Task: estimate the PET-OMAD-S (machine-learned potential) result for 2H-CuGaO2 (space group P63/mmc) (-0.5% biaxial strain in the (11-20) plane).
Answer: volume 10.8 Å³ per atom
Measurements on unstrained CuGaO2 (R-3m) find a volume of 11.32 Å³/atom (diffraction).